Experimentally, CaSi (Cmcm) has a volume of 24.22 Å³/atom (diffraction). When CrB-type CaSi is calculated with PBE, the volume per atom is 24 Å3/atom. When Zr2Ti3N5 (C2/m) (-1.2% uniaxial strain along [001]) is calculated with SevenNet-l3i5 (machine-learned potential), the volume per atom is 11 Å3/atom.